* NiCoAl (F-43m): EAM (force field) compression modulus 118 GPa
* CdAgPO₄ (#63): GGA-PBEsol directional harmonic mean hole mass ⟨1/mh*⟩⁻¹ 1.484 m_0
* PbSrTi₂O₆ (#99), on the lattice of BaSrTi2O6: GGA-PBEsol calculated smallest direct gap 2.384 eV
* rock salt SnSe: GGA-PBE E_form -0.43 eV atom⁻¹; vs measured: SnSe (Pnma): formation enthalpy = -91 kJ/mol (298 K, thermochemical tables)
* In₂GaAlO₆ (#8): MACE-MPA-0 (machine-learned potential) Voigt–Reuss–Hill shear modulus 40.77 GPa, Hill-averaged Young's modulus 107.8 GPa, VRH Poisson's ratio 0.322, polycrystalline longitudinal sound velocity 5.212 km s⁻¹, vt (polycrystal) 2.670 km s⁻¹, θD from elastic constants 386.1 K
* beta-NaS: GGA-PBE (remark: doubtful) εs 8.1
* Ge₄S₂SeTe (#8): RPBE (remark: doubtful: it relaxed to a cell whose proportions differ from the given one's by over 8%) directional harmonic mean hole mass ⟨1/mh*⟩⁻¹ 0.862 m_0
* K₂PbSnH₆ (#123): GGA-PBEsol E_form 0.06 eV atom⁻¹
* RuWCrN₃ (#156): r²SCAN (remark: doubtful: the cells may be in different spin or electronic states, so their differences needn't come from the stated change) V/N 9.6 Å^3/atom
* Sc₃AlN₄ (#6), -1% biaxial strain in the (010) plane: HSE (remark: doubtful: it includes the strain energy of another functional's geometry) E(ε) − E(0) -0.220 meV/atom
* Ta₂Nb₂CN₃ (#139), at 2.5 GPa: GGA-PBEsol V/N 10.5 Å^3/atom
* Hf4Se3S5, sheet, +1.2% biaxial strain in its plane: RPBE calculated Eg 0.91 eV
* HfVN₂ (#59): GGA-PBEsol (remark: doubtful: it includes the strain energy of another functional's geometry) E_form -1.51 eV atom⁻¹
* In2GaAl2P5 (R3m), +3.6% uniaxial strain along [1-100]: r²SCAN (remark: doubtful) average ε∞ 8.743, mean long-wavelength refractive index 2.957
* GaInN₂ (#129): PET-OMAD-S (machine-learned potential) E_form 0.05 eV atom⁻¹
* MoO₃, nanosheet, +1% uniaxial strain in its plane, at right angles to a shortest lattice vector: r²SCAN EA 6.58 eV
* Zr₂TiNiSi₄ (#6), -1.5% biaxial strain in the (100) plane: DFT-LDA calculated Eg 0.00 eV
* Ga₄PAs₃ (#25): GGA-PBEsol compression modulus 73 GPa
* alpha-NaOH, +4.5% biaxial strain in the (001) plane: PBEsol+D3(BJ) directional harmonic mean hole mass ⟨1/mh*⟩⁻¹ 1.333 m_0
* ZrGe₃O₈ (#21), -2% biaxial strain in the (100) plane: HSE06@PBE calculated Eg 4.40 eV
* PtTiSi (#216): revPBE magnetization M 0.03 Bohr magnetons per atom
* hcp Re (#194), -0.75% biaxial strain in the (0001) plane: EAM (force field) E(ε) − E(0) 3.922 meV/atom, mean in-plane stress (negative in compression) -5.748 GPa
* Sb₂Te₃ (#166): r²SCAN+D4 calculated Eg 0.33 eV; vs measured: band gap = 0.3 eV (300 K)
* R8 Ge (R-3), +1.6% biaxial strain in the (0001) plane: MACE-MPA-0 (machine-learned potential) E(ε) − E(0) 3.249 meV/atom, mean in-plane stress (negative in compression) 1.448 GPa
* NaLaTi₂O₆ (#123): r²SCAN calculated smallest direct gap 2.792 eV
* AlN, +0.5% uniaxial strain along [1-100]: GGA-PBEsol lowest ω_opt(Γ) (< 0 if imaginary) 235.4 1/cm, average ε∞ 4.568; vs measured: unstrained AlN (P63mc): electronic permittivity = 4.6
* Sr₂ZrTiO₆ (#87), at 6 GPa: rigid-ion Morse (force field) V/N 12.7 Å^3/atom
* CsO (#71): GGA-PBE directional harmonic mean hole mass ⟨1/mh*⟩⁻¹ 1.812 m_0
* 3C-SiC (F-43m): GW (G0W0 from PBE) calculated Eg 2.16 eV; vs measured: band gap = 2.36 eV (3C, 300 K)
* HfSe₂, nanosheet, +1% biaxial strain in its plane: GGA-PBEsol E(ε) − E(0) 2.558 meV/atom, average in-plane stress (tensile positive) 1.065 N/m
* AlGa₃As₄ (#215), on the lattice of AlIn3As4: HSE calculated smallest direct gap 0.519 eV; vs measured: Ga0.75Al0.25As (alloy, F-43m): band gap = 1.81 eV (film, 300 K, direct, reflectivity)
* cubic Laves phase MgCu₂, -1.5% biaxial strain in the (111) plane: PET-OMAD-S (machine-learned potential) V/N 13.6 Å^3/atom; vs measured: unstrained MgCu2 (Fd-3m): volume = 14.42 Å³/atom (diffraction)